Simulation summary

## Bi2Ba4O9 [P-1, #2]
r2SCAN results
elastic stiffness C24: -18.5 GPa
elastic stiffness C25: -6.6 GPa
elastic stiffness C26: -6.7 GPa
elastic stiffness C34: -15.2 GPa
elastic stiffness C35: -12.7 GPa
elastic stiffness C36: -0.2 GPa

## GaIn4IrY [P4/mmm, #123]
r2SCAN results
per-atom electron population of the occupied Y(4d) states: 2.4
occupied Y 4d band centre relative to EF: -2.59 eV
per-atom electron population of the occupied Ir(5d) states: 8.2
occupied Ir 5d band centre relative to EF: -2.84 eV
per-atom electron population of the occupied In(5s) states: 1.1
occupied In 5s band centre relative to EF: -6.12 eV

## AlY2Te [Cmcm, #63]
r²SCAN+rVV10 results
ΔEf: -1.1 eV atom⁻¹

## ordered CdTe0.5S0.5 [P-4m2, #115]
r²SCAN+SOC results
r²SCAN bandgap including SOC: 0.76 eV

## AuPd2 [Immm, #71]
r2SCAN results
unscreened Drude ħω_p: 6.11 eV
minimum unscreened plasma energy over polarizations: 5.87 eV
plasmonic FOM (−Re ε/Im ε) at 633 nm: 0.61
solar-weighted absorptance of an optically thick sample: 31 %
VLT (10 nm film): 26 %
hyperbolic bandwidth: 0.00 eV

## Sn3NiSr2 [Fmmm, #69]
r2SCAN results
ρ × λ (worst axis): 48.4 ×10⁻¹⁶ Ω m²

## ordered TiGe1.5Si0.5 [C222_1, #20]
r2SCAN results
calculated energy gap: 0.0 eV

## C12H16O2 [P-1, #2]
r²SCAN+rVV10 results
V/N: 8 Å³ per atom

## NbScAs2 [R3m, #160]
r2SCAN results
V/N: 19 Å³ per atom

## Pt6IrFe3 [P2_1/m, #11]
r2SCAN results
mean atoms-in-molecules (AIM) basin volume for Fe: 9.9 Å³
mean atoms-in-molecules (AIM) basin volume for Ir: 15.2 Å³
mean atoms-in-molecules (AIM) basin volume for Pt: 16.6 Å³

## Ag3Cu2Pd4 [C2/m, #12]
r2SCAN results
ΔEf: 0.0 eV atom⁻¹

## strontium cobaltite [Pna2_1, #33]
r²SCAN+U results
net magnetic moment μ: 0.0 μB/atom
expt.: SrCoO3 (cubic perovskite, Pm-3m): saturation moment per atom = 0.5 μB

## Ta2Tc [I4/mmm]
r2SCAN results
N(EF) including spin-orbit coupling: 0.33 per eV per atom

## ZnAuScCa [P4mm, #99]
r2SCAN results
density of states at the Fermi level: 0.57 per eV per atom

## PtK3P2 [C2/c, #15]
r²SCAN+rVV10 results
ΔEf: -0.5 eV atom⁻¹

## TiCuLa2S5 [Cmc2_1, #36]
r2SCAN results
electron effective mass mn* (density of states): 2.1 m_e
NC (300 K): 7.7e+19 cm^-3
splitting between the lowest CB and the next like-spin CB: 0.02 eV
hole eff. mass: 3.9 m_e
mdh*: 8.9 m_e
valence-band effective DOS at 300 K: 6.7e+20 cm^-3